[GGA-PBE] MgFeF4 (space group Cmmm), -2.25% uniaxial strain along [001]: volume = 12.0 Å³ per atom
[DFT-LDA] WS₂ (tungsten sulfide) (space group P6₃/mmc), (0001) in-plane biaxial strain of +1%: volume = 17.4 Å³ per atom [expt.: unstrained WS2 (P63/mmc): volume = 17.68 Å³/atom (diffraction)]
[GGA-PBE] Ba2CdB6O12 (space group R-3): density = 3.967 g/cm³, mean distance to the nearest neighbour = 1.545 Å, lattice constant a = 7.232 Å, lattice constant c = 17.85 Å, mean distance from the Cd site to its 6 nearest neighbours = 2.363 Å [expt.: a = 7.143, c = 17.405 Å (X-ray diffraction)]
[PBE+D3(BJ)] ordered K₀.₅Na₀.₅LiSe (space group P4mm), (001) in-plane biaxial strain of +2%: calculated band gap = 2.33 eV